Calculated properties

Calculations on In2Sc2YN5 in P-1 with LDA (remark: doubtful: it includes the strain energy of another functional's geometry) yield an energy relative to the C2/m order of 10.99 meV/atom.
With PET-OMat-S+D3(BJ) (machine-learned potential), we obtain for Mo2SSe3 in P-3m1 (biaxially strained by +0.8% in the (0001) plane) a volume of 19 Å³ per atom.
With r²SCAN+rVV10, we obtain for PdRuSi in Amm2 a density of states within about 0.2 eV of the Fermi level of 0.513 states/eV per atom.
With LDA, we obtain for Se in P3121 (+0.5% uniaxial strain along [0001]) a volume of 24 Å³ per atom. Experimentally, unstrained Se (P3221) has a volume of 27.10 Å³/atom (diffraction).